At the r2SCAN+rVV10 level, GaS (space group R-3m) shows a volume of 22 Å³/atom. When GaS (P63/mmc) is measured, the volume is 21.57 Å³/atom (diffraction).
According to r2SCAN+rVV10, bismuthinite (Bi<sub>2</sub>S<sub>3</sub>) (space group No. 62) has a barrier to sliding of 7.11 meV/Å² and a barrier to sliding, at the harder gap if there are two of 7.11 meV/Å².
At the r2SCAN+rVV10 level, orthorhombic NbCuK<sub>2</sub>Se<sub>4</sub> (space group No. 70) shows a bulk modulus of 23 GPa.
At the r2SCAN+rVV10 level, trigonal SrTh<sub>2</sub>GeBiSb (space group No. 156) shows a volume of 33 Å³/atom.
At the r2SCAN+rVV10 level, tetragonal VF<sub>5</sub> (space group No. 81) shows an energy of formation of -2.9 eV/atom. Experiment gives VF5 (orthorhombic, Pnma) a formation enthalpy of -1481 kJ/mol.
At the BEEF-vdW level, GdScO3 (space group Pnma) shows a net moment of 0.0 μB/atom.
At the r2SCAN+rVV10 level, Sc5Bi3 (space group P63/mcm) shows a volume of 24 Å³/atom.
At the r2SCAN+rVV10 level, BaSnF₆ (space group R3̄, rhombohedral) shows a computed band gap of 6.3 eV.